Calculated properties

NaCl-type InSe, +1% axial strain in the [001] direction / HSE06 / lowest optical phonon at the zone centre (negative if imaginary): 72.03 cm⁻¹
trigonal Ag2 Na1 O9 Ta3 (P-3m1, No. 164) / PBEsol / lowest optical phonon at the zone centre (negative if imaginary): -95.98 cm⁻¹ / mean electronic relative permittivity: 6.138 / long-wavelength refractive index (mean over directions): 2.478 / birefringence (extraordinary less ordinary index): -0.009
tetragonal Li1 Pb1 Sb1 (P4/nmm, No. 129) / HSE12 / calculated smallest direct gap: 1.185 eV
Au / PBEsol / resistivity at 300 K: 2.4 μΩ cm [expt.: resistivity 2.19 μΩ cm (293 K)]
trigonal Ag1 Cl6 Cs2 Rh1 (P-3m1, No. 164), +2% biaxial strain in (10-10), no Poisson relaxation / r²SCAN (remark: without LO-TO splitting) / top optical phonon: 298 cm⁻¹
stannite-type Cu2HgSiTe4 / r²SCAN / bulk modulus: 54 GPa
tetragonal Ge4 Ti4 V3 Zr1 (I-42m, No. 121) / PBEsol / energy of formation: -0.57 eV per atom
cubic Ca3 Ga1 O1 (Pm-3m, No. 221), -0.8% (001) biaxial strain / HSE06 / density of states within about 0.2 eV of the Fermi level: 0.517 states/eV per atom
Al3C (R-3m) / r²SCAN / energy of formation: -0.04 eV per atom
monoclinic In3 N2 P1 Y6 (C2/m, No. 12) / r²SCAN / mean distance from the Y site to its 3 nearest neighbours: 2.538 Å
tetragonal Hf1 Nb1 Pd1 (P4/nmm, No. 129) / SCAN / energy of formation: -0.50 eV per atom
orthorhombic Pd2 Ta1 (Cmcm, No. 63) / LDA / density of states within about 0.4 eV of the Fermi level: 0.584 states/eV per atom
MgAu2ZnSn (P3m1), on the lattice of MgAu2ZnAl / r²SCAN+SOC / calculated band gap: 0.00 eV
tetragonal Si2 Ta1 (P4/nmm, No. 129) / PBEsol / density of states within about 0.2 eV of the Fermi level: 0.327 states/eV per atom / Drude plasma energy (mean over directions): 4.240 eV / Drude plasma energy (in the basal plane): 4.650 eV / Drude plasma energy (along c): 3.268 eV / resistivity times mean free path, ρλ (mean over directions): 15.96 10⁻¹⁶ Ω m² / resistivity times mean free path, ρλ (in the basal plane): 13.46 10⁻¹⁶ Ω m² [expt.: Si2 Ta1 (P6222): plasma energy 2.6 eV (optical), plasma energy 2.7 eV (optical)]
tetragonal Ag2 Al1 Cu2 (I4/mmm, No. 139) / HSE06 / density of states within about 0.2 eV of the Fermi level: 0.215 states/eV per atom
Ag10InSn (C2/m) / PBEsol / volume: 17.5 Å³ per atom
MoPt2-type VPt2 (Immm, No. 71), -2.25% (010) biaxial strain / SG4 / volume: 13.9 Å³ per atom [expt.: unstrained VPt2 (Immm): volume 14.39 Å³/atom (diffraction)]
trigonal As1 Bi2 Ga4 Sb1 (P3m1, No. 156) / MACE-MPA-0 (machine-learned potential) (remark: without LO-TO splitting) / top optical phonon: 220 cm⁻¹
rhombohedral Bi2 Cs2 K2 Zn1 (R-3m, No. 166) / rSCAN (remark: doubtful: it includes the strain energy of another functional's geometry) / energy of formation: -0.45 eV per atom
orthorhombic Al4 S4 Se1 Te1 (Imm2, No. 44) / PBEsol / calculated band gap: 2.46 eV
hexagonal Au2 Hg1 Sc1 Si2 (P-6m2, No. 187), +1.5% (0001) biaxial strain / WC / calculated band gap: 0.00 eV
stannite Cu2ZnSiTe4 (I-42m, No. 121) / BLYP+D3(BJ)-ATM / energy of formation: -0.10 eV per atom
triclinic Ag1 K1 S1 Se1 Zn1 (P-1, No. 2), at the lattice parameters of KAgCdSeS / r²SCAN / mean electronic relative permittivity: 4.481 / long-wavelength refractive index (mean over directions): 2.117
monoclinic Ga2 Se2 Te1 (Cm, No. 8) / r²SCAN+D3(BJ) (remark: doubtful: the cell and its end members may not have kept one structure) / energy of mixing from Ga2Se3 and Ga2Te3 in the C2/m structure: 17.75 meV/atom